DFT results

GaTi₄ in No. 87
functional: DFT-PBE
volume: 16.7 Å³/atom

TaAlK₂S₅ in No. 2
functional: r2SCAN+rVV10
volume: 25.9 Å³/atom

V₄Cs₂O₁₁ in No. 5
functional: r2SCAN+rVV10
volume: 14.9 Å³/atom

Si in No. 148
functional: DFT-PBE
volume: 17.6 Å³/atom
measured: Si (Fd-3m): volume 20.02 Å³/atom (diffraction)